Cu2Y [Imma]
functional: HSE06+D3
elastic tensor component C33: 139 GPa
elastic tensor component C44: 19.5 GPa
elastic tensor component C66: 6.0 GPa

rhombohedral F3Ti
functional: B3LYP
m_spin(Ti): 0.72 μ_B

rutile (O2Ti)
functional: MS2
enthalpy of formation: -3.2 eV/atom
measured: formation enthalpy -944 kJ/mol (rutile, 298 K)

gamma-CuBr [F-43m]
functional: LAK
Γ-point TO mode frequency: 116 cm-1
measured: zone-centre TO phonon 17.4 meV (γ)

chalcopyrite AgGaSe2 [I-42d]
functional: LAK
V/N: 26 Å³/atom
measured: volume 24.26 Å³/atom (diffraction)

cotunnite (PbCl2) [Pnma]
functional: MS2
V/N: 26 Å³/atom
measured: volume 25.91 Å³/atom (diffraction)

L12 IrMn3 [Pm-3m]
functional: PBEsol
lattice parameter a: 3.620 Å
measured: a = 3.82 Å (cubic, paramagnetic state)

rock-salt CrN [Fm-3m]
functional: r2SCAN+rVV10
m_spin(Cr): 2.31 μ_B
measured: ordered moment 2.4 μB (for Cr, in the orthorhombic phase below the Néel point, by neutron diffraction)

B3Ca4LaO10 [Cm]
functional: r2SCAN+D3
lattice parameter a: 8.121 Å
b lattice parameter: 15.989 Å
cell parameter along the c axis: 3.614 Å
lattice angle β: 101.39 deg
measured: a = 8.168, b = 16.081, c = 3.63 Å (X-ray diffraction, on the paper's own axes)

γ-AlTi
functional: AM05
m_spin(Ti): 0.00 μ_B

γ-Ge3N4 [Fd-3m]
functional: r2SCANh
calculated minimum direct band gap: 3.48 eV

rhombohedral GeO4Zn2, at the r2SCAN geometry
functional: G₀W₀@HSE06
calculated band gap: 5.4 eV
measured: band gap 4.9 eV (300 K)

D03-ordered AlFe3
functional: RPBE
enthalpy of formation: -0.2 eV/atom
measured: formation enthalpy -78 kJ/mol (assessed experimental data)

cubic EuF2
functional: PBEsol
remark: without LO-TO splitting
top zone-centre optical mode: 281 cm-1

GeRu2V [Fm-3m]
functional: r2SCANh
m_spin(V): 1.07 μ_B

AlCV2 MAX phase [P6_3/mmc]
functional: HSE06+D3
remark: without LO-TO splitting
top zone-centre optical mode: 753 cm-1